Calculated properties

1. tantalum titanium oxide (Ta$_3$TiO$_8$) [I$\bar{4}$2m, tetragonal]: GGA-PBEsol magnetic moment 0.2 μB per atom
2. Ti$_2$Rh$_2$Co$_2$ZnAl [Imma, orthorhombic]: PBEsol+DMFT largest lasting moment of a d shell in the paramagnet 0.287 μB, largest instantaneous moment of a d shell 1.579 μB, mass enhancement of the quasiparticles 1.414
3. magnesium telluride (MgTe) [R3m, rhombohedral]: r²SCAN+D4 volume 33 Å³ per atom; vs experimental value: MgTe (P63mc): volume = 33.00 Å³/atom (diffraction)
4. lutetium sulfide (Lu$_2$S$_3$) [Pnma, orthorhombic]: r2SCAN meta-GGA lattice constant a 10.41 Å, lattice constant b 3.771 Å, lattice constant c 10.38 Å, density 7.270 g/cm³, mean distance to the nearest neighbour 2.715 Å, shortest distance from S to its first shell of neighbours 2.686 Å; vs experimental value: Lu2S3 (corundum, R-3c): density = 6.26 g/cm³
5. beryllium cadmium mercury sulfide (BeCd$_2$HgS$_4$) [I$\bar{4}$2m, tetragonal]: r2SCAN meta-GGA theoretical smallest direct gap 1.592 eV
6. scandium indium selenide (Sc$_2$InSe) [R$\bar{3}$m, rhombohedral], [11$\bar{2}$0] axis strained uniaxially by +3%: GGA-PBEsol theoretical band gap 0.0 eV
7. LaCo$_2$GeSb [P4/nmm, tetragonal]: GGA-PBEsol theoretical band gap 0.0 eV
8. Ta-Mo-Ni compound TaMo$_2$Ni [R$\bar{3}$m, rhombohedral]: HSE06 hybrid DFT theoretical band gap 0.0 eV
9. rhodium silicide (Rh$_7$Si) [Fm$\bar{3}$m, cubic]: r2SCAN meta-GGA bulk modulus 276 GPa
10. indium telluride (InTe), two-dimensional structure, lattice parameters set to InSe values: r2SCAN meta-GGA theoretical band gap 1.5 eV
11. CdZn6Se7 [R3m]: TASK hole mass (harmonic mean over directions) 0.534 m_e
12. Pd-Co-Pt-Ni compound PdCo$_2$Pt$_5$Ni$_2$ [P2/m, monoclinic], +2% [100] uniaxial strain, lateral dimensions fixed: HSE06 hybrid DFT magnetic moment 0.9 μB per atom